Crystal & Space group & Case & Theory & Remark & Calculated bandgap energy [eV] & experimental value \\
\hline
WTeO6 & R-3 & - & r2SCAN meta-GGA & - & 2.30 & - \\
(110) titanium(III) nitride surface & - & 6.0 Å thin film & PW91 & - & 0.00 & bulk TiN (rock-salt (B1), Fm-3m): band gap 0 eV (a metal, no gap) \\
(10-10) wurtzite cadmium monosulfide surface & - & 14.3 Å thin film & HSE06@PBE & - & 2.23 & bulk CdS (hexagonal, P63mc): band gap 2.42 eV \\
(001) rocksalt scandium monoantimonide surface & Fm-3m & 5.9 Å thin film & RPBE & - & 0.00 & - \\
NbFeCoSi & F-43m & (110) surface, 6.2 Å film & DFT (PBE) & - & 0.00 & - \\
(11-20) Ga3B2As4Sb surface & R3m & 5.8 Å thin film & AM05 & - & 0.00 & - \\
Cd4S3Te & Pmm2 & - & HSE06 hybrid DFT & - & 1.43 & - \\
Hf2Ti2NbN5 & Imm2 & - & r²SCAN+rVV10 & - & 0.00 & - \\
K2AgAuO4 & P-1 & - & HSE06 hybrid DFT & - & 1.66 & - \\
(11-20) Li2TaNbO6 surface & R-3 & 10.4 Å thin film & HSE06@PBE & doubtful: the cells may differ in a second way, such as a distortion that only some of them made, so their differences needn't come from the stated change & 5.14 & - \\
SbGaSe2Te & Cm & free-standing 2D crystal, number of layers: 2 & PBEsol+D3(BJ) & - & 0.00 & - \\
Ru3Co4 & C2/m & (100) surface, 4.1 Å film & r2SCAN meta-GGA & - & 0.00 & - \\
(001) orthorhombic tungsten monophosphide surface & - & 6.2 Å thin film & DFT (PBEsol) & - & 0.00 & bulk WP (B31, Pnma): band gap 0 eV (a metal, no gap) \\
(110) fluorite-type nickel disilicide surface & - & 5.8 Å thin film & r2SCAN meta-GGA & - & 0.00 & - \\
ZrSi2N4 & Imma & - & HSE06@PBE & - & 1.61 & - \\
MgAl & - & slab cut parallel to the (11-20) plane, roughly 9 Å in thickness, corresponding to a {110} face of the cubic parent & DFT-LDA & - & 0.00 & - \\
SnSi3S8 & C2 & - & HSE06 hybrid DFT & - & 3.35 & - \\
(100) titanium(IV) oxide-II surface & - & 9.1 Å thin film & PBE0 & - & 4.80 & TiO2 (Pbcn): band gap 3.18 eV (powder, nanostructure, valence-loss EELS and UV-VIS diffuse reflectance) \\
In2SeS & R3m & free-standing 2D crystal, number of layers: 4 & HSE06 hybrid DFT & - & 1.68 & - \\
(001) PtCu4 surface & Immm & 19.7 Å thin film & r2SCAN meta-GGA & - & 0.00 & - \\
(11-20) bismuth antimonide surface & R3m & 11.0 Å thin film & DFT-LDA & doubtful: the gap is so narrow that the bands may be crossed or inverted & 0.04 & - \\
SnSiC2 & P-4m2 & - & DFT (PBEsol) & - & 1.05 & - \\
Ge4STeSe2 & Pm & - & B3PW91 & - & 1.73 & - \\
(0001) α-quartz silicon(IV) oxide surface & - & 5.5 Å thin film & RPBE & - & 3.56 & bulk SiO2 (quartz, P3121): band gap 9.0 eV (approximate) \\